Simulation summary

We ran PBEsol on Cs₂LiTiF₆ in Fm3̄m (pressurized to 3 GPa) and found that its cell volume per atom is 14.6 Å^3/atom.

We ran PET-OMat-S (machine-learned potential) on Fe₄Ni in Fmmm (-1.5% (001) biaxial strain) and found that its cell volume per atom is 11.2 Å^3/atom.

We ran SevenNet-0 (machine-learned potential) on LiAgO in I4/mmm (initial space group I4̄m2) and found that its cell volume per atom is 13.9 Å^3/atom.

We ran MACE-MPA-0 (machine-learned potential) on ZrV₂Nb₂N₅ in Imm2 and found that its cell volume per atom is 10.4 Å^3/atom.

We ran GFN1-xTB (tight binding) on alpha-Ga2O3 in R-3c and found that its cell volume per atom is 10.4 Å^3/atom. As measured, Ga2O3 (C2/m) has a volume of 10.44 Å³/atom (273 K, diffraction).

When Mg₄NSbBr₂ in I4̄m2 is calculated with PBE+D3, the cell volume per atom is 21.5 Å^3/atom.

We ran PBEsol on Cu₃Mn in Pmmm and found that its cell volume per atom is 11.8 Å^3/atom.

We ran r2SCAN on Sr3HfMn2O9 in P4mm and found that its cell volume per atom is 12.1 Å^3/atom.

When Sn₂Si₃Ge₅ in I4̄m2 (+2.4% (001) biaxial strain) is calculated with GFN1-xTB (tight binding), the cell volume per atom is 25.3 Å^3/atom.

We ran PBEsol on CaPbZrTiO₆ in Amm2 and found that its cell volume per atom is 12.9 Å^3/atom.

When GeSiCSn in Cm is calculated with PET-MAD-S 1.6 (machine-learned potential), the cell volume per atom is 18.3 Å^3/atom.

We ran r2SCAN on Cs₂SiF₆ (cesium hexafluorosilicate) in Fm3̄m (pressurized to 5 GPa) and found that its cell volume per atom is 16.6 Å^3/atom. Experiment gives Cs2SiF6 (Fm-3m) at ambient pressure a volume of 19.52 Å³/atom (diffraction).

When PbSn in F222 is calculated with PET-OMat-S (machine-learned potential), the cell volume per atom is 30.8 Å^3/atom.

When Hf₂ZrNb₂N₅ in I4mm (+1.6% (100) biaxial strain) is calculated with PET-MAD-S 1.6 (machine-learned potential), the cell volume per atom is 11.7 Å^3/atom.

When PtHg₃Se₃Te in P4/mmm is calculated with PET-OMat-S (machine-learned potential), the cell volume per atom is 23.7 Å^3/atom.

When Ti₃Mn₃InBi in Amm2 is calculated with PBEsol (remark: doubtful), the cell volume per atom is 16.0 Å^3/atom.

When Ta2MoN3 in P-6 is calculated with PBE, the cell volume per atom is 11.4 Å^3/atom.

We ran CHGNet 0.3.0 (machine-learned potential) on Fe₆SnAs in P6̄m2 and found that its cell volume per atom is 13.0 Å^3/atom.

We ran SCAN on SnGeSi in P3m1 and found that its cell volume per atom is 25.7 Å^3/atom.

When Sr₂HfNbO₆ in P4/mmm is calculated with PBEsol, the cell volume per atom is 13.4 Å^3/atom.

When NiFe in Imma is calculated with EAM (force field), the cell volume per atom is 10.4 Å^3/atom. As measured, NiFe (P4/mmm) has a volume of 11.49 Å³/atom (diffraction).

We ran PBEsol on Al3B5As8 in Pm and found that its cell volume per atom is 16.3 Å^3/atom.

When Mg₂ScTaO₆ in Pmm2 is calculated with MACE-MPA-0 (machine-learned potential), the cell volume per atom is 14.0 Å^3/atom.

When BaBrI in P3m1 is calculated with rev-vdW-DF2, the cell volume per atom is 45.7 Å^3/atom.